Computed values

crystal	space group	system	experiment	theory	remark	result
trigonal PbSiGe2	P3m1	-1.6% isotropic strain within the (0001) plane	-	DFT-PBEsol	-	calculated band gap 0.00 eV
CdCl2-type NiCl2	R-3m	-4.5% biaxial strain in the (0001) plane	unstrained NiCl2 (R-3m): ordered moment 2.11 μB (for Ni)	DFT (LDA)	-	largest spin moment on one atom 1.370 μB; energy relative to the unstrained cell 35.44 meV/atom; mean in-plane stress, positive in tension -7.130 GPa
trigonal Mo2SSe2Te	P3m1	+0.8% isotropic strain within the (0001) plane	-	PBE+D3(BJ)	-	calculated band gap 0.31 eV
AuFeOS	R3m	+2.4% biaxial strain in the (0001) plane	-	rev-vdW-DF2	doubtful: the average over energy may be far from the value at the Fermi level itself, and can even change the other way	density of states within about 0.2 eV of the Fermi level 0.458 states/eV per atom; mean Fermi velocity 2.692 10⁵ m/s; spin polarisation near the Fermi level -32.26 %
cubic perovskite CsHgF3	Pm-3m	+2.4% biaxial strain in the (001) plane	-	RPBE	-	energy relative to the unstrained cell 4.081 meV/atom; mean in-plane stress, positive in tension 1.380 GPa
6H-zinc sulphide	-	+1.6% isotropic strain within the (0001) plane	unstrained ZnS (6H, P63mc): band gap 3.84 eV	GLLB-SC	-	calculated band gap 3.56 eV
rhombohedral NbSTe	R3m	-	-	optB88-vdW	-	density of states within about 0.2 eV of the Fermi level 1.151 states/eV per atom; mean Fermi velocity 1.727 10⁵ m/s
tetragonal GeBiSbSe4	I-4m2	-	-	DFT-PBEsol	-	volume 26.3 Å³/atom
cubic SrRuO3	Pm-3m	-	-	DFT-PBE	-	formation energy -1.78 eV/atom
rhombohedral Mn2Ni4MgGa	R-3m	-	-	DFT-PBEsol	-	volume 12.0 Å³/atom
orthorhombic Ga2OTeI2	Pmm2	-	-	r²SCAN+rVV10	-	density of states within about 0.2 eV of the Fermi level 0.124 states/eV per atom
trigonal Ge3Si	P3m1	-	-	GFN1-xTB (tight binding)	-	volume 23.7 Å³/atom
trigonal PtCuSn2	P-3m1	-	-	PET-OMat-S (machine-learned potential)	-	shear modulus (Hill average) 23.02 GPa; Young's modulus (Hill average) 64.06 GPa; elastic constant C11 114.6 GPa; elastic constant C12 93.04 GPa; elastic constant C13 75.97 GPa; elastic constant C33 170.5 GPa
fluorite-type cobalt disilicide	Fm-3m	under uniaxial strain of +1.5% in the [110] direction	-	MACE-MPA-0 (machine-learned potential)	without LO-TO splitting	highest zone-center phonon 324 cm-1
monoclinic CdMnS2	Cm	under uniaxial strain of -1.6% in the [010] direction	-	DFT (LDA)	-	largest spin moment on one atom 4.461 μB
monoclinic VPO5 (vanadyl phosphate)	C2/m	-	-	HSE03	-	calculated smallest direct gap 3.315 eV